First-principles data

HSE06+D3 predicts that F₃In (R3̄c) has a calculated electronic band gap of 6.49 eV. Experimentally, it has a band gap of 8.2 eV. r²SCAN0 gives alpha-BeCl2 (Ibam) a calculated electronic band gap of 9.02 eV. r²SCAN with spin-orbit coupling gives RbCuZrSe3 (Cmcm) (on the r2SCAN+rVV10 structure) a calculated electronic band gap of 0.47 eV. Experiment gives it a band gap of 0.95 eV (diffuse reflectance). r²SCAN0 predicts that Bi2Mo2O9 (P21/c) has a calculated electronic band gap of 4.89 eV. Experiment gives it a band gap of 3.1 eV. G0W0@r²SCAN gives cristobalite-type BO₄P (I4̄) (on the r2SCAN structure) a calculated electronic band gap of 11.26 eV. r²SCAN0 gives orthorhombic GeS (Pnma) a calculated electronic band gap of 2.49 eV. Experimentally, GeS (Pnma) has a band gap of 1.6 eV. B3LYP predicts that δ-AlHO₂ (Pmn2₁) has a calculated electronic band gap of 7.94 eV. HISS predicts that CsLu₇Se₁₁ (Cmce) (on the r2SCAN+rVV10 structure) has a calculated electronic band gap of 2.61 eV. hybrid DFT (HSE06) gives orthorhombic Br₃CsPb (Pnma) a calculated electronic band gap of 2.75 eV. hybrid DFT (HSE06) predicts that RhSi (P2₁/c) has a calculated electronic band gap of 0.00 eV. DD-RSH-CAM with spin-orbit coupling gives half-Heusler NiSnZr (F4̄3m) (on the r2SCAN structure) a calculated electronic band gap of 0.29 eV. As measured, NiSnZr (F-43m) has a band gap of 0.45 eV (half-Heusler, single crystal, optical reflectivity with Kramers-Kronig analysis). optB88-vdW gives claudetite (As₂O₃) (P2₁/c) a calculated electronic band gap of 3.81 eV. Experimentally, it has a band gap of 4.0 eV (monoclinic). B3LYP gives Sr(N3)2 (Fddd) a calculated electronic band gap of 5.30 eV. hybrid DFT (HSE06) gives B₃CsGeO₇ (Pna2₁) (on the r2SCAN structure) a calculated electronic band gap of 6.72 eV. As measured, B3CsGeO7 (Pna21) has a band gap of 5.76 eV. LC-ωPBE predicts that zircon-type AsO₄Y (I4₁/amd) (on the r2SCAN structure) has a calculated electronic band gap of 11.89 eV. r²SCANh gives GeIn₂Li₂S₆ (Cc) a calculated electronic band gap of 3.14 eV. Experimentally, GeIn2Li2S6 (Cc) has a band gap of 3.45 eV. CAM-B3LYP predicts that O₅S₂Sm₂Ti₂ (I4/mmm) (on the r2SCAN structure) (remark: 4f levels left out) has a calculated electronic band gap of 4.73 eV. In experiments on O5S2Sm2Ti2 (I4/mmm), the band gap is 2.1 eV. G0W0@r²SCAN gives Ag₂Cs₂S₄Ti (P4₂/mcm) (on the r2SCAN+rVV10 structure) a calculated electronic band gap of 2.88 eV. As measured, it has a band gap of 2.44 eV (optical absorption). hybrid DFT (HSE06) gives orthorhombic GeN₂Zn a calculated electronic band gap of 3.28 eV. In the lab, it shows a band gap of 3.4 eV (photoluminescence). revTPSS gives monoclinic Cl₃Cr a calculated electronic band gap of 2.14 eV. Experimentally, it has an optical gap of 3.1 eV (monoclinic layered, optical transmission). hybrid DFT (HSE06) gives B₂Bi₂O₇Zn (Pba2) (on the r2SCAN structure) a calculated electronic band gap of 3.74 eV. When B2Bi2O7Zn (phase not stated) is measured, the band gap is 3.03 eV. r²SCANh predicts that orthorhombic Ca₂Ge (on the r2SCAN structure) has a calculated electronic band gap of 0.96 eV. HSE06+D3 gives BiP₂S₇Tl₂ (C2/c) (remark: D3 may have made this false) a calculated electronic band gap of 2.79 eV. DFT (r2SCAN) predicts that chalcopyrite AlCuS₂ has a calculated electronic band gap of 2.28 eV. In experiments on it, the band gap is 3.5 eV (chalcopyrite, 298 K). BLYP gives Be₄H₂O₉Si₂ (Cmc2₁) a calculated electronic band gap of 5.71 eV. DD-RSH-CAM with spin-orbit coupling predicts that Se₅Th₂ (Pbcn) (on the r2SCAN structure) has a calculated electronic band gap of 1.24 eV. hybrid DFT (HSE06) gives ThOSe (P4/nmm) (on the r2SCAN structure) a calculated electronic band gap of 1.61 eV. In experiments on ThOSe (P4/nmm), the band gap is 1.65 eV (single crystal, single-crystal optical absorption). DD-RSH-CAM with spin-orbit coupling gives I₅Nb (P1̄) (on the r2SCAN+rVV10 structure) a calculated electronic band gap of 1.24 eV. Measurements on I5Nb (phase not stated) find a band gap of 1.0 eV. DFT (PBE) predicts that Sr2CdGe2OS6 (P-421m) has a calculated electronic band gap of 2.26 eV. Experiment gives it a band gap of 3.62 eV (tetragonal). B3LYP predicts that Ba₂GdInTe₅ (Cmc2₁) has a calculated electronic band gap of 1.83 eV. G0W0@HSE06 gives orthorhombic GaLaO₃ (Pnma) (on the r2SCAN structure) a calculated electronic band gap of 6.40 eV. As measured, GaLaO3 (Pnma) has a band gap of 4.4 eV (orthorhombic perovskite). HISS gives Br₂Hg₃Se₂ (C2/m) (on the r2SCAN+rVV10 structure) a calculated electronic band gap of 2.74 eV. As measured, Br2Hg3Se2 (C2/m) has a band gap of 2.22 eV (direct).